Computed values

* (100) PbMg surface (space group C2/m), film 11.0 angstroms in thickness: GGA-PBEsol nearest-neighbor distance averaged over all atoms 3.115 Å, z_max − z_min of the slab's atomic positions 8.206 Å, separation of the closest pair of atoms 3.069 Å
* (11-20) ZnMnS2 surface (space group P3m1), film 7.7 angstroms in thickness: GGA-PBEsol (remark: not the ground state) maximum local spin moment 4.175 μ_B
* ordered Sc0.4In0.4Al0.1Ga0.1N (space group Pm): PET-OMat-S (machine-learned potential) E_f -0.74 eV per atom
* YTe (yttrium monotelluride) (space group P6_3/mmc): GGA-PBE lattice parameter a 4.233 Å, c-axis length 7.608 Å, theoretical density 6.090 g/cm³, nearest-neighbor distance averaged over all atoms 3.097 Å, separation of the closest pair of atoms 3.097 Å
* SnBa (space group Cmcm): GGA-PBEsol DOS near E_F (about ±0.2 eV) 0.417 states/eV per atom, avg. Fermi velocity v_F 3.455 10⁵ m/s
* CuAl5 (space group P2/m), (001) surface, 6.7 Å film: LDA nearest-neighbor distance averaged over all atoms 2.709 Å, z_max − z_min of the slab's atomic positions 4.662 Å, separation of the closest pair of atoms 2.649 Å
* (11-20) NbZrC2 surface (space group R-3m), film 8.1 angstroms in thickness: GGA-PBE surface energy per unit area 3.07 J m-2
* Co, (0001) film, about 10 Å thick, with Cu for the outermost Co: GGA-PBEsol DOS near E_F (about ±0.2 eV) 0.806 states/eV per atom, spin polarisation near the Fermi level -57.55 %, maximum local spin moment 1.647 μ_B
* Ir3Hf, (111) slab, t ≈ 9 Å, outermost Hf atoms replaced with Zr: LDA work function φ 5.09 eV
* O1-cobalt(IV) oxide, two-dimensional crystal, number of layers: 2: rev-vdW-DF2 DOS near E_F (about ±0.2 eV) 0.842 states/eV per atom, spin polarisation near the Fermi level -56.53 %, maximum local spin moment 0.637 μ_B
* ZnInGaTe4 (space group I-4): GGA-PBE C33 39.94 GPa, C44 19.05 GPa, maximum zone-centre vibrational frequency of the computational cell 199.0 cm⁻¹, ΔH_mix relative to ZnIn2Te4 (I-4) and ZnGa2Te4 (I-4) 2.106 meV per atom, Poisson's ratio (Voigt–Reuss–Hill average) 0.248, speed of sound (longitudinal, polycrystalline) 2.978 km s⁻¹
* (100) Na2KAsO4 surface (space group I-42m), film 14.3 angstroms in thickness: GGA-PBEsol surface energy per unit area 0.52 J m-2
* RuIr3O8 (space group Cmmm), neutral O vacancy (site 2 of 3), 24-atom cell, from the pure elements: RPBE (remark: doubtful: it includes the strain energy of another functional's geometry) defect formation enthalpy ΔH_f 3.10 eV
* (11-20) CuPt-ordered InAs0.5Sb0.5 surface (space group R3m), film 4.5 angstroms in thickness: GGA-PBE electron affinity χ 3.52 eV
* (100) ordered In2S2.5Se0.5 surface (space group C2), film 19.5 angstroms in thickness: vdW-DF-cx (remark: doubtful: it includes the strain energy of another functional's geometry) surface energy per unit area 0.58 J m-2
* AlAg (space group Pm), gallium dopant on an aluminum site (site 2 of 4), substitution level 1/16: GGA-PBEsol DOS near E_F (about ±0.4 eV) 0.306 states/eV per atom
* ordered Si0.5Ge0.375Sn0.125 (space group R3m): GGA-PBE lattice parameter a 4.051 Å, c-axis length 39.65 Å
* body-centered cubic molybdenum, neutral molybdenum self-interstitial, 32-site supercell, all Δμ = 0 relative to the elemental phases: GGA-PBEsol (remark: doubtful) defect formation enthalpy ΔH_f 8.05 eV
* (10-10) IrMo surface (space group R-3m), film 3.9 angstroms in thickness: revPBE DOS near E_F (about ±0.2 eV) 1.058 states/eV per atom
* CdHgSeTe (space group R3m), As substituting for Se, 1 in 7: r²SCAN substitutional energy 1.54 eV
* ordered CdS0.1Se0.9 (space group P1): GGA-PBEsol lattice parameter a 4.287 Å, unit-cell edge length b 7.413 Å, c-axis length 17.65 Å
* β-gallium monosulfide, two-dimensional crystal, number of layers: 3: HSE06@PBE ionization energy 6.26 eV; vs experiment: GaS (P63/mmc): ionisation energy 6.5 eV (ultraviolet photoemission in ultrahigh vacuum)
* (110) B2 RuHf surface, film 4.5 angstroms in thickness: GGA-PBEsol work function φ 4.27 eV
* W4SSe7 (space group Cm): r2SCAN+D3(BJ) directional harmonic mean hole mass ⟨1/m_h*⟩⁻¹ 0.800 m_e